Crystal, Symmetry, System, expt., Theory, Remark, Result
orthorhombic calcium zirconium trioxide (001), -, 11.1 Å film, -, PBEsol, -, electron affinity χ 2.02 eV
SrYAl4, F-43m, -, -, r2SCAN, -, lattice parameter a 8.037 Å
Mg2InAl3O8, "C2/m, no. 12", "Si substituting for Al (4-fold site), 1 in 6", -, r2SCAN, -, lattice parameter a 10.10 Å; unit-cell edge length b 5.814 Å; unit-cell parameter c 5.922 Å; mean dopant–neighbour distance over the 4 closest atoms 1.684 Å; ΔV/V (per-atom volumes) 1.274 %
gold, "Im-3m, no. 229", -, "Au (Fm-3m): volume = 16.88 Å³/atom (293 K, diffraction)", SevenNet-0 (machine-learned potential), -, average volume per atom 18.3 Å^3/atom
U2Co3Ge, P63/mmc, -, -, AM05, -, calculated bandgap 0.00 eV
Ag2PbGeS4, "Ama2, no. 40", "neutral antisite Ag on the Ge sublattice, 32-atom cell", undoped Ag2PbGeS4 (Ama2): band gap = 1.82 eV (absorption onset), HSE06, -, calculated max. energy gap near EF 1.755 eV; calculated HOMO-LUMO gap 0.000 eV
dicobalt germanide, -, "(100) thin film, about 7 Å thick, with Ir for the outermost Co", -, PBEsol, -, average distance from each atom to its closest neighbor 2.329 Å; geometric thickness (center to center of the outermost atoms) 6.709 Å; distance from a substituent to the closest unsubstituted atom of the slab 2.411 Å
Cd3Se2Te, Cc, "(010) surface, 11.4 Å film", -, vdW-DF-cx, -, electron affinity χ 4.51 eV
KNaMg2P2, "P4mm, no. 99", "neutral vacancy on the P sublattice (site 2 of 2), 24-atom cell", -, HSE06, "doubtful: a hybrid seldom loses a moment, so this one has probably kept a false state from its start", calculated max. energy gap near EF 1.052 eV; calculated HOMO-LUMO gap 0.000 eV; M_tot per cell 0.000 μB; maximum spin magnetic moment on a single atom 0.000 μB
AgCuHgSiS4 (100), "I-4, no. 82", 5.5 Å film, -, r2SCAN+D3(BJ)-ATM, -, electron affinity χ 4.67 eV
TiWMoAl (110), "F-43m, no. 216", 4.4 Å film, -, SOGGA, -, electronic density of states near the Fermi level (within about 0.2 eV) 1.067 states/eV per atom
CoVO4, C2/m, "(001) surface, 11.8 Å film", -, HSE06, -, calculated bandgap 2.56 eV
K2UF6, P-62m, "(10-10) surface, 11.3 Å film", -, HISS, -, valence band maximum below the vacuum level 6.19 eV
Zr2WTiTe8, "C2/m, no. 12", "isolated sheet, 1 layer", -, HSE06, -, calculated bandgap 0.00 eV
A-type yttrium sesquioxide, -, "Ti substituting for Y, 1 in 18", undoped Y2O3 (Ia-3): band gap = 5.6 eV (approximate value), r2SCAN+D3(BJ), "doubtful: the run may have ended in a false, metastable or unconverged electronic or spin state", calculated max. energy gap near EF 3.658 eV; calculated HOMO-LUMO gap 0.000 eV
CdHgSSe, "Pm, no. 6", "Mg substituting for Cd (site 1 of 2), 1 in 8", -, r2SCAN, -, lattice parameter a 6.936 Å; unit-cell edge length b 4.260 Å; unit-cell parameter c 7.376 Å; mean dopant–neighbour distance over the 4 closest atoms 2.520 Å; ΔV/V (per-atom volumes) -0.626 %